First-principles data

InGa$_4$As$_5$ (space group #160) by PET-OMat-S (machine-learned potential) (remark: without LO-TO splitting) => highest Γ-point phonon frequency 255 1/cm
LiSbO$_2$ (space group #51), +3% (001) biaxial strain by PET-OMAD-S+D3(BJ) (machine-learned potential) (remark: doubtful: it relaxed to a cell whose proportions differ from the given one's by over 8%) => average volume per atom 12.5 A^3/atom
ilmenite potassium metaantimonate, +2.25% [0001]/[11-20] shear strain by GGA-PBE (remark: doubtful) => hole eff. mass (directional harmonic avg.) 4.217 m_0
tetragonal caesium superoxide, under 6 GPa pressure by GGA-PBEsol => average volume per atom 18.8 A^3/atom [measured: CsO2 (I4/mmm) at ambient pressure: volume 24.55 Å³/atom (diffraction)]
WMo$_3$ (space group #51) by PET-OMAD-S (machine-learned potential) => E$_{form}$ 0.00 eV per atom
potassium hexachloromolybdate(IV) (K$_2$MoCl$_6$) (space group #225), +2.25% (111) biaxial strain by SCAN => density of electronic states g(E) within roughly 0.2 eV on either side of the Fermi level 0.552 states/eV per atom, spin polarization P close to the Fermi level 100 %, highest spin magnetic moment among all atomic sites 1.783 μB
4H-germanium, +2.25% equibiaxial strain in (10-10), other strain components zero by MACE-MPA-0 (machine-learned potential) => E$_{strained}$ − E$_{unstrained}$ 12.80 meV per atom, mean in-plane stress (negative in compression) 3.631 GPa
lonsdaleite-type elemental tin by PET-OMAD-S (machine-learned potential) => average volume per atom 34.8 A^3/atom [measured: Sn (I41/amd): volume 27.05 Å³/atom (diffraction)]
Mn$_4$Al$_3$C$_2$ (space group #123) by GGA-PBE => average volume per atom 10.2 A^3/atom
CrPtTe4 (space group P2/m), at 4 GPa by DFT-LDA => total magnetic moment per atom 0.45 μ_B/atom
orthorhombic copper germanium selenide, +1% (001) biaxial strain by DFT-LDA => density of electronic states g(E) within roughly 0.2 eV on either side of the Fermi level 0.173 states/eV per atom, E$_{strained}$ − E$_{unstrained}$ 0.896 meV per atom, mean in-plane stress (negative in compression) 0.662 GPa
GeSi$_4$C$_5$ (space group #160) by optB88-vdW => CBM effective mass 0.31 m_0
zirconium(IV) selenide (ZrSe$_2$) (space group #225) by DFT-LDA => average volume per atom 22.5 A^3/atom
Pb$_2$MgSe$_2$Te (space group #164), +0.8% [0001] uniaxial strain by DFT-LDA => CBM effective mass 0.20 m_0
elpasolite-type Rb$_2$NaAlF$_6$ by GGA-PBEsol => calculated density 3.865 g/cc, mean nearest-neighbour distance 2.106 Å, unit-cell edge length a 8.318 Å, mean distance d$_{avg}$ of the 6 nearest atoms from the Na site 2.325 Å [measured: a = 8.291 Å (single crystal, 293 K, single-crystal X-ray diffraction)]
SnGe$_3$Si$_2$N$_8$ (space group #6) by GGA-PBEsol (remark: doubtful: it includes the strain energy of another functional's geometry) => E$_{form}$ -0.36 eV per atom
Ag$_2$PbAsI (space group #156), -1.5% (0001) biaxial strain by MACE-MPA-0 (machine-learned potential) => E$_{strained}$ − E$_{unstrained}$ 2.053 meV per atom, mean in-plane stress (negative in compression) -0.759 GPa
Li$_3$SI (space group #146) by GGA-PBE => bulk modulus B$_0$ 26 GPa
Li$_7$BiO$_6$ (space group #146) by HSE => computed band gap 3.67 eV
SnSi$_2$Ge$_3$ (space group #156), uniaxially strained by +2.4% along [1-100], zero transverse strain by GGA-PBEsol => computed band gap 0.00 eV
RbYCr$_2$O$_6$ (space group #123), -3.6% [100] uniaxial strain by HSEsol => computed band gap 0.00 eV
iridium tribromide (IrBr$_3$), nanosheet by r²SCAN => E$_{vac}$ − E$_{VBM}$ 6.05 eV
WMo3Te8 (space group Imm2) by rev-vdW-DF2 => computed band gap 0.73 eV
Pb2ZrTiO6 (space group P4/mmm), started as Cmmm by r²SCAN => computed band gap 2.70 eV